We ran HSE06+D3(BJ) on InSnTe (R-3m) and found that its computed minimum direct energy gap is 0.281 eV.
We ran r2SCAN meta-GGA on a (11-20)-oriented Hf4SnC2Se surface (P-6m2) (5.0 Å film) and found that its N(E) within ~0.2 eV of EF is 0.592 states/eV per atom.
We ran HSE06 hybrid DFT on CaMgSb (I4/mmm) (remark: doubtful: it includes the strain energy of another functional's geometry) and found that its enthalpy of formation is -0.83 eV atom⁻¹.
When a neutral Zn vacancy (site 3 of 3) in Y2AgZn4Al3 (P-4m2) (30-atom cell) is calculated with r2SCAN meta-GGA, the avg. 1NN radial relaxation around the defect (+ outward, − inward) is -0.504 Å and the greatest distance moved by any host atom is 1.943 Å.
We ran r2SCAN meta-GGA on a (110)-oriented ScAuCuGa surface (F-43m) (11.2 Å film) and found that its nearest-neighbor distance averaged over all atoms is 2.640 Å, its slab thickness d between the centres of the outermost atoms is 9.966 Å and its shortest interatomic distance is 2.500 Å.
When a neutral Zr vacancy (site 1 of 2) in Lu4Zr3O12 (P-1) (38-atom cell, from the pure elements) is calculated with r2SCAN meta-GGA (remark: doubtful: two programs disagree under PBEsol), the defect formation energy is 16.75 eV.
When a (010)-oriented Ba5Ca surface (Amm2) (4.3 Å film) is calculated with r2SCAN meta-GGA (remark: doubtful: the cells may differ in a second way, such as a distortion that only some of them made, so their differences needn't come from the stated change), the N(E) within ~0.2 eV of EF is 2.309 states/eV per atom.
When Mo replacing Al (next to 8 Al and 4 Ti) in HfGa2-type TiAl2 (1 in 16) is calculated with r2SCAN meta-GGA, the substitution energy E_sub is 0.66 eV.
We ran PET-MAD-S 1.6 (machine-learned potential) on body-centered cubic Ta and found that its incompressibility is 136 GPa. In the lab, it shows a bulk modulus of 200 GPa.
When a neutral Mn-on-W antisite defect in WMnFeAl (F-43m) (32-atom cell, from the pure elements) is calculated with r2SCAN meta-GGA (remark: doubtful: the run may have ended in a false, metastable or unconverged electronic or spin state), the defect formation energy is 2.86 eV.
When a neutral Sr vacancy (10-fold site) in Sr2OPo (P4/nmm) (32-atom cell) is calculated with LAK, the computed largest spacing between adjacent energy levels near the Fermi level is 1.119 eV and the computed highest occupied to lowest unoccupied eigenvalue gap is 0.681 eV.
When MgCd2Zn3S6 (P31m) is calculated with DFT (PBEsol), the vL (polycrystal) is 4.896 km/s, the transverse elastic wave velocity in the polycrystal is 2.388 km/s and the Debye temperature ΘD from the average sound velocity is 287.1 K.